HSE06 run on WMoS4, Sc substitutional on Mo in a sheet, 1 in every 6 substituted finished: electron work function = 5.8 eV
HSE03 run on InGa3N2As2 (11-20) (P3m1, #156), 5.4 Å thick film finished: ionization potential = 5.4 eV
SCAN+rVV10 run on MnS2 (P-3m1, #164), two-dimensional crystal, 3L finished: EA = 5.6 eV
GFN1-xTB (tight binding) run on Nb3S4 (P63/m), F substituting for S (6-fold site), 1 in 16 finished: density of electronic states g(E) within roughly 0.4 eV on either side of the Fermi level = 0.996 states/eV per atom
sX-LDA run on RbBS2, (11-20) slab, approximately 8 Å thick, with Cs on the outermost Rb sites finished: calculated band-gap energy = 3.3 eV
PET-OMat-S (machine-learned potential) run on ZrNiB4 (Cmmm, #65) finished: arithmetic mean of the Voigt and Reuss shear moduli = 149.7 GPa, Young's modulus E in the Hill approximation = 370.1 GPa, Poisson's ratio (Voigt–Reuss–Hill average) = 0.236, polycrystalline longitudinal elastic wave velocity vl = 8.502 km/s, shear sound speed (polycrystalline) = 4.998 km/s, ΘD (elastic) = 795.3 K
EAM (force field) run on Co2NiPt7Pd2 (I4mm, #107) finished: arithmetic mean of the Voigt and Reuss shear moduli = 68.11 GPa, Young's modulus E in the Hill approximation = 187.6 GPa, highest zone-center phonon frequency of the computed cell = 235.9 1/cm, Poisson's ratio (Voigt–Reuss–Hill average) = 0.377, polycrystalline longitudinal elastic wave velocity vl = 4.439 km/s, shear sound speed (polycrystalline) = 1.973 km/s
PBEsol run on SrMg6Ga2 (P4/mmm), Cd substituting for Mg (site 1 of 3), 1 in 24 finished: substitution energy = -0.3 eV
MGGAC run on Ru5NiAl6 (P4/mmm, #123) finished: density of electronic states g(E) within roughly 0.4 eV on either side of the Fermi level = 0.596 states/eV per atom
LDA run on C40 NbSi2 (P6222), (0001) surface, 13.1 Å film finished: electron work function = 4.3 eV; vs observed: NbSi2 (P6222): work function 4.34 eV
WC run on La5NS4 (110) (I4/mmm, #139), 8.6 Å thick film finished: calculated band-gap energy = 0.0 eV
HSE06 run on Ba2Pd6AuB (R-3m, #166), neutral B vacancy defect, pure-element reservoirs, 40-atom supercell (remark: doubtful: it includes the strain energy of another functional's geometry) finished: formation energy E_f = 1.6 eV
HSE06 run on YAlN2 (P-4m2, #115), neutral antisite Al on the Y sublattice, 32-atom supercell finished: average outward displacement of the defect's nearest neighbors = -0.257 Å, maximum host-atom displacement = 0.257 Å
r²SCAN run on MgRuNiGa (110) (F-43m, #216), 6.3 Å thick film finished: average nearest-neighbour interatomic distance = 2.511 Å, film thickness measured between the outermost atomic centers = 4.873 Å, minimum nearest-neighbour distance = 2.412 Å
GAM run on Rb2NaZrOF5 (I4mm, #107) (remark: doubtful) finished: me* = 6.69 m₀
PBEsol run on SrLaCuSe3 (P21/m) finished: lowest optical phonon frequency at Γ (imaginary shown as negative) = 40.13 1/cm
MS0 run on CdAl4AsP3S (Pm, #6) (remark: doubtful: it includes the strain energy of another functional's geometry) finished: energy of mixing ΔE_mix (reference states: CdAl4P4S and CdAl4As4S, both in space group R3m) = 2.290 meV atom⁻¹
HISS run on zincblende HgSe (F-43m, #216) finished: calculated HOMO-LUMO gap = 0.144 eV
r²SCAN run on SrCa5Pt3Li3 (Cm, #8) finished: calculated density = 4.347 g/cm³, average nearest-neighbour interatomic distance = 2.765 Å, cell length a = 7.412 Å, b-axis length = 12.82 Å, unit cell dimension c = 7.608 Å, conventional unit-cell parameter β = 109.1 degrees
r²SCAN run on V3B4 (C2/m) finished: atomic volume = 8 A^3/atom; vs observed: V3B4 (Immm): volume 8.52 Å³/atom (diffraction)
r²SCAN run on Ag3Cu2Al3 (P3m1, #156) finished: atomic volume = 15 A^3/atom
r²SCAN run on YScSe2 (P-3m1), (10-10) surface, 9.9 Å film (remark: doubtful) finished: density of electronic states g(E) within roughly 0.2 eV on either side of the Fermi level = 0.664 states/eV per atom
HSE06 run on Cd4ZnS4Te (010) (Imm2, #44), 8.3 Å thick film finished: γ_surf = 0.3 J m⁻²
PBEsol run on SnSbO2Cl (Cmcm, #63) finished: atomic volume = 18 A^3/atom